DFT results

rhombohedral Na4RaP2 (sodium radium phosphide) (No. 166), -1% uniaxial strain along [1-100] by HSE06 -> calculated band gap 1.34 eV
orthorhombic ordered Sn0.5Ge0.5MoO4 (No. 44) by SCAN (remark: not the ground state) -> calculated band gap 0.00 eV
orthorhombic ordered BeTe0.75Se0.25 (No. 38), +3% biaxial strain in the (010) plane, other dimensions held by HISS -> calculated band gap 2.83 eV
NbZn2Al3 (P4/mmm) by r2SCAN+SOC -> calculated band gap 0.00 eV
orthorhombic intermetallic CaCu (No. 63), on the lattice of SrCu by LDA -> calculated band gap 0.00 eV
Y2SiTe (I41/amd), on the lattice of Y2SiSe by PBEsol -> calculated band gap 0.00 eV
LiAgMgSiSe3Te (P1) by HISS+SOC -> calculated band gap 2.60 eV
orthorhombic ZnSiN2 (Pna21), -1% biaxial strain in the (001) plane by HISS -> calculated band gap 5.97 eV
orthorhombic ordered Si0.5Sn0.5 (No. 24) by HSE12 -> calculated band gap 0.91 eV
Ga5Al3P8 (P3m1) by HSE06 -> calculated band gap 2.26 eV
orthorhombic ordered Ga0.4Al0.6N (No. 44), at 10 GPa by HSE06 -> calculated band gap 4.52 eV; vs experiment: Ga0.4Al0.6N (alloy, P63mc): band gap = 5.0 eV (film, 10 K, band-edge photoluminescence peak)
LaZnGe3 (I-4m2) by PBEsol -> calculated band gap 0.00 eV
monoclinic C2BiO3 (No. 12), -0.8% biaxial strain in the (100) plane by HSE06+D3 -> calculated band gap 3.54 eV
trigonal CaRu2S6 (calcium ruthenium sulfide) (No. 162) by LDA -> calculated band gap 0.00 eV
trigonal TaNbSiC3 (No. 156) by HSE06 -> calculated band gap 0.00 eV
Ni2C (P-62m), on the lattice of Ni2B by HSE06 -> calculated band gap 0.00 eV
monoclinic AuBS2 (No. 4) by evGW0@PBEsol -> calculated band gap 1.49 eV
hexagonal diamond silicon (No. 194) by GW (G0W0 from r2SCAN) -> calculated band gap 1.04 eV; vs experiment: band gap = 1.2 eV (4-layer polytype, optical transmission)
rhombohedral ordered Hg0.75Zn0.25S (No. 160) by PBEsol -> calculated band gap 0.00 eV
InAl3AsP3 (Amm2) by HISS+SOC -> calculated band gap 1.81 eV
tetragonal SrZn2GaSi (strontium zinc gallium silicide) (No. 107), +1.6% uniaxial strain along [100] by HSE12s -> calculated band gap 0.00 eV
tetragonal intermetallic Mg2TaCu (No. 139) by HSE06 -> calculated band gap 0.00 eV
C54 titanium disilicide (No. 70), +2.4% uniaxial strain along [001] by r²SCAN -> calculated band gap 0.00 eV; vs experiment: unstrained TiSi2 (Fddd): band gap = 0 eV (a metal, no gap)
tetragonal Sc4ZrC4 (scandium zirconium carbide) (No. 87) by WC -> calculated band gap 0.00 eV
Sc6WO12 (R-3), +5.4% shear strain between [1-100] and [0001] by TPSSh -> calculated band gap 4.19 eV
rhombohedral gallium(II) sulfide (No. 166), -2% uniaxial strain along [11-20] by HSE06+D3(BJ) -> calculated band gap 2.40 eV; vs experiment: GaS (3-layer polytype, R-3m): band gap = 2.55 eV (film, room-temperature photoluminescence)
Sc2BiAs (R-3m) by r²SCAN -> calculated band gap 0.00 eV
TiSnO4 (Cmmm) by DD-RSH-CAM -> calculated band gap 4.62 eV
monoclinic Hg3SbI3 (No. 6) by DSH -> calculated band gap 1.22 eV
orthorhombic tungsten dichloride dioxide (No. 26) by HSE06 -> calculated band gap 3.22 eV; vs experiment: WO2Cl2 (Cc): band gap = 2.8 eV (UV-vis diffuse reflectance)
tetragonal AgInGeTe4 (No. 82) by PBEsol -> calculated band gap 0.56 eV
InGa2PSb2 (Cm) by PBEsol -> calculated band gap 0.00 eV